{"compound": "BaGeO3", "space_group": "P63mc", "method": "HSE06@PBE", "calculated E_g [eV]": 5.45}
{"compound": "RbBr", "space_group": "No. 221", "method": "r²SCAN", "calculated E_g [eV]": 4.82, "experiment": "RbBr (Fm-3m): band gap = 7.7 eV (single crystal)"}
{"compound": "NiPtCoFe3", "space_group": "No. 156", "system": "(0001) biaxial strain, ε = -2.25%", "method": "PBEsol", "calculated E_g [eV]": 0.00}
{"compound": "tetragonal CaTiO3", "space_group": "I4/mcm", "method": "B3LYP", "calculated E_g [eV]": 4.19, "experiment": "CaTiO3 (Pnma): band gap = 3.4 eV"}
{"compound": "CoB", "space_group": "No. 62", "system": "-1.2% uniaxial strain parallel to [010]", "method": "PBE", "calculated E_g [eV]": 0.00, "experiment": "unstrained CoB (Pnma): band gap = 0 eV (a metal, no gap)"}
{"compound": "CrSe2", "space_group": "No. 194", "system": "(0001) biaxial strain, ε = +2%", "method": "r2SCAN+rVV10", "calculated E_g [eV]": 0.31, "experiment": "CrSe2 (1H (trigonal prismatic) monolayer, P63/mmc): band gap = 0.75 eV (monolayer, film, nanostructure, scanning tunneling spectroscopy)"}
{"compound": "GaIn3TeSe3", "space_group": "No. 156", "system": "at 2 GPa", "method": "HSE06@PBE", "calculated E_g [eV]": 0.73}
{"compound": "ZrHf2SiO8", "space_group": "No. 121", "system": "lattice parameters set to Hf2ZrTiO8 values", "method": "PBE", "calculated E_g [eV]": 4.19}
{"compound": "GaSb", "method": "HSE06+D3(BJ)-ATM+SOC", "calculated E_g [eV]": 0.67, "experiment": "band gap = 0.7 eV (ZnS type, 298 K)"}
{"compound": "Nb3Zr2N5", "space_group": "No. 139", "method": "PBE", "calculated E_g [eV]": 0.00}
{"compound": "SnCu", "space_group": "No. 194", "system": "lattice parameters set to AuSn values", "method": "LDA", "calculated E_g [eV]": 0.00}
{"compound": "rutile MgF2", "space_group": "No. 136", "method": "GW (G0W0@PBE)", "calculated E_g [eV]": 11.07, "experiment": "band gap = 12.0 eV"}